First-principles data

We ran vdW-DF-cx on S3TaTl (space group Pnma) and found that its formation enthalpy is -0.8 eV per atom.

When PbRh (space group P6/mmm) is calculated with DFT (PBEsol), the formation enthalpy is -0.1 eV per atom. In the lab, PbRh (P6/mmm) shows a formation enthalpy of -33 kJ/mol (high-temperature direct synthesis calorimetry).

We ran revTPSS on TiCl4 (space group P21/c) (remark: it relaxed far from the starting structure) and found that its formation enthalpy is -1.6 eV per atom.

When PRe2 (space group Pnma) is calculated with RPBE, the formation enthalpy is -0.3 eV per atom.

When cubic scandium(III) nitride is calculated with AM05, the formation enthalpy is -2.0 eV per atom. In the lab, it shows a formation enthalpy of -284.5 kJ/mol (single crystal, 298 K).

When Li(H2SeO3)(HSeO3) (lithium trihydrogen selenite) (space group Pc) is calculated with HSEsol, the formation enthalpy is -1.1 eV per atom. In the lab, it shows a formation enthalpy of -1.1847 eV/atom (single crystal, 298.15 K, solution calorimetry).

We ran DFT (PBEsol) on magnetoplumbite-type BaM and found that its formation enthalpy is -1.4 eV per atom.

We ran HSE06+D3 on Bi3FeMo2O12 (space group C2/c) (remark: D3 may have made this false) and found that its formation enthalpy is -1.7 eV per atom.